DFT results

Zr4NbC3N2 (R-3m) | SG4 | formation energy -1.30 eV/atom
C12H16CdN2O8 (C2/m), at 3 GPa | r²SCAN+D3(BJ) | volume 8.4 Å³/atom; vs experimental value: C12H16CdN2O8 (C2/m) at ambient pressure: volume 9.86 Å³/atom (293 K, diffraction)
orthorhombic Pb₄SSeTe₂ (Pmmm) | r2SCAN | volume 31.7 Å³/atom
orthorhombic Sn₂C₅Si (Pmm2) | PET-OMat-S (machine-learned potential) | formation energy 1.02 eV/atom